DFT results

When Ga3SiCN3 [Pm] is calculated with PET-OMat-S (machine-learned potential), the volume is 11.3 Å³/atom. When HfPd6Cd [P4/mmm] is calculated with r2SCAN, the volume is 15.9 Å³/atom. We ran rVV10 on Ca2Al2Se5 [P-3m1] (biaxial ε_∥ = +1%, (0001) plane) and found that its volume is 26.9 Å³/atom. When HfCu3S4 [P-43m] is calculated with r2SCAN, the volume is 21.2 Å³/atom. We ran r2SCAN on La2Co4Si3Ge [Amm2] and found that its volume is 16.3 Å³/atom. When BaMg5P4 [P-3m1] (uniaxially strained by +1.5% along [1-100]) is calculated with PBEsol, the volume is 21.9 Å³/atom. We ran LDA on Mg2CdZn3S6 [P3m1] and found that its volume is 16.5 Å³/atom. When FeCoPt2 [P4/mmm] is calculated with HSE12s, the volume is 14.2 Å³/atom. We ran optB86b-vdW on VIrGe [F-43m] and found that its volume is 16.4 Å³/atom. We ran HSE06 on Zn2GaAl [C2/m] and found that its volume is 16.2 Å³/atom. We ran r2SCAN on Ni2Ga2Si [C2/m] and found that its volume is 13.0 Å³/atom. When Ga4C3 [R-3m] (biaxial ε_∥ = +0.8%, (0001) plane) is calculated with PET-OMat-S (machine-learned potential), the volume is 12.9 Å³/atom. We ran r2SCAN on Ba2Rh4Ga2AsP [Amm2] and found that its volume is 21.1 Å³/atom. We ran MS2 on HfCo2In [Fm-3m] and found that its volume is 14.7 Å³/atom. We ran r2SCAN on B1 ZnO and found that its volume is 9.8 Å³/atom. Experimentally, ZnO (P63mc) has a volume of 11.80 Å³/atom (diffraction). When cubic BaF2 [Fm-3m] (started as C2/m) is calculated with PET-OMAD-S (machine-learned potential), the volume is 19.4 Å³/atom. Experimentally, it has a volume of 19.86 Å³/atom (diffraction). We ran PET-MAD-S 1.6 (machine-learned potential) on In3GaN4 [I-42m] (biaxial ε_∥ = +3%, (001) plane) and found that its volume is 14.7 Å³/atom. When NaH2N [P-42_1m] (biaxial ε_∥ = -1%, (001) plane) is calculated with r2SCAN+D3(BJ), the volume is 9.2 Å³/atom. Experimentally, unstrained NaH2N (Fddd) has a volume of 11.79 Å³/atom (diffraction). When NaH4WNS4 [I-4] is calculated with PET-MAD-S 1.6+D3(BJ) (machine-learned potential), the volume is 18.3 Å³/atom. When Cs3TlIn2O6 [C2/m] is calculated with MACE-MPA-0+D3(BJ) (machine-learned potential), the volume is 17.7 Å³/atom. When MgLa2TiO6 [C2/m] is calculated with r2SCAN, the volume is 12.2 Å³/atom. As measured, MgLa2TiO6 (P21/c) has a volume of 12.10 Å³/atom (diffraction). We ran PBEsol on TiNb2Mn3 [P4/mmm] and found that its volume is 13.5 Å³/atom. When NiSi2 [P4/mmm] is calculated with HSE06, the volume is 13.0 Å³/atom. Experiment gives NiSi2 (Fm-3m) a volume of 13.17 Å³/atom (diffraction). When Be3Hg2ZnTe6 [P3m1] is calculated with HSE06, the volume is 27.5 Å³/atom. We ran PET-OMat-S (machine-learned potential) on defect chalcopyrite CdAl2Te4 [I-4] and found that its volume is 33.8 Å³/atom. When Cr4Zn [I4/m] is calculated with vdW-DF3-opt1, the volume is 11.6 Å³/atom. We ran r2SCAN on La2PtSi3 [Pmm2] and found that its volume is 22.0 Å³/atom. We ran PBEsol on AlB5P5As [Pm] (uniaxially strained by +1% along [010]) and found that its volume is 13.2 Å³/atom. When Rb2Ra2S3 [C2/m] is calculated with r2SCAN+D4, the volume is 43.1 Å³/atom. When In2AlNAs2 [P3m1] is calculated with LDA, the volume is 21.2 Å³/atom. When SnGeSi6 [Pmm2] is calculated with PET-OMAD-S (machine-learned potential), the volume is 21.9 Å³/atom. When BaScO3 [Pm-3m] is calculated with PBEsol, the volume is 14.2 Å³/atom.